First-principles data

Q: What does PET-OMat-S (machine-learned potential) give for Fe₆PtNi (space group P4/mmm) (remark: doubtful: it relaxed to a cell whose proportions differ from the given one's by over 8%)?
A: The volume per atom is 12.3 Å³/atom.

Task: estimate the PBEsol result for PbGe₃Se₄ (space group Cm).
Answer: volume per atom 23.7 Å³/atom

Q: What does PET-OMat-S (machine-learned potential) give for La₂V₂O₇ (space group Fd3̄m)?
A: The volume per atom is 12.9 Å³/atom.

Q: What does r2SCAN give for Li₇Mn₄RhO₁₂ (space group C2)?
A: The volume per atom is 8.7 Å³/atom.

Q: What does PBEsol give for ScGaO3 (space group P63/mmc) (-1% biaxial strain in the (0001) plane)?
A: The volume per atom is 10.9 Å³/atom.

Task: estimate the LDA result for Au₂PbSnO₄ (space group P3̄m1).
Answer: volume per atom 16.1 Å³/atom

Q: What does PBEsol give for Ge₃Si₃N₈ (space group Pm) (pressurized to 2 GPa)?
A: The volume per atom is 11.3 Å³/atom.

Task: estimate the PBE result for V2IrB2 (space group Pnnm).
Answer: volume per atom 10.3 Å³/atom

Task: estimate the PBE+D3(BJ) result for orthorhombic calcium hydride (-0.8% biaxial strain parallel to (010)).
Answer: volume per atom 11.2 Å³/atom
In experiments on unstrained CaH2 (Pnma), the volume is 12.25 Å³/atom (150 K, diffraction).

Task: estimate the LDA result for CdHgSSe (space group Pmm2).
Answer: volume per atom 26.2 Å³/atom

Q: What does PBE give for NdFe₂Sb₂ (space group I4/mmm)?
A: The volume per atom is 21.6 Å³/atom.

Q: What does MACE-MPA-0 (machine-learned potential) give for calcite calcium carbonate (space group R3̄c)?
A: The volume per atom is 12.6 Å³/atom.
In the lab, it shows a volume of 12.26 Å³/atom (diffraction).

Q: What does PBE give for In (space group R-3m)?
A: The volume per atom is 27.9 Å³/atom.
Experimentally, In (I4/mmm) has a volume of 25.49 Å³/atom (diffraction).

Task: estimate the r2SCAN result for Al₂ScN₃ (space group P3m1).
Answer: volume per atom 11.7 Å³/atom

Q: What does PBEsol give for TaW₂Mo₃ (space group Pm) (-1.5% uniaxial deformation along [100])?
A: The volume per atom is 15.7 Å³/atom.

Q: What does PBEsol give for half-Heusler NbCoSb (space group F-43m) (+2.4% biaxial strain in the (001) plane)?
A: The volume per atom is 17.6 Å³/atom.

Task: estimate the PBEsol result for FeCo2Ni3 (space group C2/m) (at 20 GPa).
Answer: volume per atom 9.8 Å³/atom

Task: estimate the rev-vdW-DF2 result for TlGaSeTe (space group R3m).
Answer: volume per atom 30.6 Å³/atom

Q: What does MACE-MPA-0+D3(BJ) (machine-learned potential) give for cubic perovskite CsCaF3 (space group Pm-3m)?
A: The volume per atom is 19.0 Å³/atom.

Task: estimate the PBE result for NbSi6C7 (space group R3m).
Answer: volume per atom 11.0 Å³/atom

Q: What does PET-OMat-S (machine-learned potential) give for TaCrN2 (space group P3m1)?
A: The volume per atom is 12.0 Å³/atom.

Q: What does PET-MAD-S 1.6 (machine-learned potential) give for Sc₂InAl₂N₅ (space group Immm)?
A: The volume per atom is 10.5 Å³/atom.

Task: estimate the PET-OMAD-S (machine-learned potential) result for AgZn₂GaS₄ (space group Pmn2₁).
Answer: volume per atom 20.1 Å³/atom

Task: estimate the PBE result for Pb₃Ti₂SnO₉ (space group Cm) (-3% uniaxial deformation along [001]).
Answer: volume per atom 14.3 Å³/atom